AM05 predicts that ZrWN2 (space group P-6) (-1.5% biaxial strain in the (10-10) plane) has a DOS within ~0.4 eV of E_F of 0.150 states/eV per atom, an E(ε) − E(0) of 9.679 meV/atom and an average in-plane stress (σ_xx + σ_yy)/2 (tensile > 0) of -9.104 GPa.

DFT (PBEsol) predicts that rutile-type tungsten(IV) oxide has a DOS within ~0.2 eV of E_F of 0.284 states/eV per atom, a VRH shear modulus G of 155.8 GPa, a Hill-averaged Young's modulus of 400.9 GPa, an elastic constant C11 of 454.5 GPa, an elastic constant C12 of 346.7 GPa and an elastic constant C13 of 172.9 GPa.

GFN1-xTB (tight binding) gives zinc-blende InP (space group F-43m) a volume per atom of 26.7 Å³ per atom. In the lab, it shows a volume of 25.27 Å³/atom (diffraction).

HSE06 hybrid DFT gives a sheet of BiInSe3 (+0.75% biaxial strain in its plane) a theoretical E_g^dir of 2.090 eV.